Simulation summary

compound, space group, system, functional, remark, result, measured
SrFeTeO6, No. 5, -, "r2SCAN, with PBEsol+U's ε∞", -, total (electronic + ionic) dielectric constant 15.6, -
Al2Te5, No. 12, -, "r2SCAN with independent particles and HSE06's gap, where absorption reaches 1 per μm", "by direct transitions alone, 0.49 eV above the indirect gap", photon energy at α = 1 × 10⁴ cm⁻¹ 1.85 eV, -
LiV2F7, No. 15, -, r2SCAN, the magnetic order is undecided, largest atomic magnetic moment 1.50 Bohr magnetons; magnetisation μ_0M 0.42 T; energy of the lowest non-ferromagnetic order relative to the ferromagnetic state 0.0 meV per magnetic atom, -
monoclinic BiMnO3, No. 15, -, HSE06, -, theoretical smallest direct gap 0.43 eV, "band gap = 0.9 eV (monoclinic distorted perovskite, powder, soft X-ray emission and absorption)"
VSe, No. 194, -, HSE06, -, theoretical smallest direct gap 2.97 eV, -
Rb3Au3P2, No. 166, -, "PBEsol, with the gap widened to HSE06's", -, electronic part of the relative permittivity after widening the bandgap to that of HSE06 6.8; static permittivity ε_s (HSE06-corrected band gap) 12.9, -
C2N2, No. 61, -, r2SCAN, -, crystal density 1.23 g/cm³; ΔE vs. competing phases 736 meV atom⁻¹; atomization energy per atom 5.47 eV atom⁻¹, -
AsSe2, No. 5, -, Boltzmann equation in r2SCAN+rVV10, -, "wave-like tunneling fraction of the lattice thermal conductivity at room temperature from the Boltzmann transport equation with r2SCAN 10.93 %; highest-to-lowest directional ratio of lattice thermal conductivity κ_l at room temperature obtained by solving the BTE with r2SCAN force constants 5.16; minimum principal component of κ_ph(300 K) from the BTE at the r²SCAN level 0.28 W m-1 K-1; mean relative phonon linewidth at room temperature (BTE, r2SCAN) 2.29 %; average lattice thermal conductivity at room temperature from the Boltzmann transport equation with r2SCAN 1.00 W m-1 K-1", -
BeSnAsP, I212121, -, r2SCAN, -, formation energy per atom -0.27 eV atom⁻¹, -
hexagonal K3Sb, -, -, phonons at Γ and the response to a field (r2SCAN+rVV10), -, static dielectric constant ε_s (AMSET input) 10.8; effective polar phonon energy 13 meV, -
Hf2AlN MAX phase, No. 194, -, r2SCAN+rVV10, -, shear modulus 122 GPa; Young modulus 295 GPa, -
ZrO2, No. 29, -, r2SCAN, -, total (electronic + ionic) dielectric constant 25.8, ZrO2 (phase not stated): static permittivity = 25 (gate dielectric)
Sr5Hg2, No. 15, -, r2SCAN, -, transparency bandwidth above the lowest plasmon energy 0.00 eV; width of the photon-energy range with indefinite permittivity 0.00 eV; CIELAB chroma C*_ab 1; lightness in CIE L*a*b* colour space 79; a* 1; CIELAB b* 0.0, -
Cu2Ta4O11, C2/c, -, HSE06, -, theoretical band gap E_g 2.59 eV, -
AgAlSnS4, Imma, -, r2SCAN+rVV10, -, magnetization M 0.00 μB/atom, -
V3Cr3Si2, No. 155, -, r2SCAN, -, shear modulus 151 GPa; Young modulus 375 GPa, -
ZnBeGe2N4, No. 82, (211) facet, r2SCAN, may be polar, E_surf 2.36 J/m2, -
Er2SiO5, P21/c, -, r2SCAN, -, highest principal lattice thermal conductivity (LTC) at room temperature from an r2SCAN phonon BTE calculation 3.25 W m-1 K-1, -
LaZr4S8, No. 166, -, r2SCAN, -, formation energy per atom -1.98 eV atom⁻¹, -
NaCuTiS3, No. 62, -, r2SCAN+rVV10, -, crystal density 3.55 g/cm³; ΔE vs. competing phases -30 meV atom⁻¹; atomization energy per atom 4.49 eV atom⁻¹, -
Zr3AlO, No. 63, -, r2SCAN, -, ratio of the second-largest to the largest principal plasma energy 0.60; solar absorptivity of a planar surface 46 %; visible light transmittance of a film 200 nm thick 0.00 %; plasmonic figure of merit −ε′/ε″ at 555 nm 0.00; reflectivity R(λ = 555 nm) 50 %; polarization contrast in reflectance at 555 nm 10 points, -
Zn3SeS2, No. 9, -, G0W0 with spin-orbit coupling, -, theoretical band gap E_g 3.32 eV, -
TaNb4C4, I4/m, -, r2SCAN, -, magnetization M 0.00 μB/atom, -
RuB2, No. 62, -, HSE06, -, theoretical band gap E_g 0.69 eV, "RuB2 (Pmmn): band gap = 0 eV (a metal, no gap)"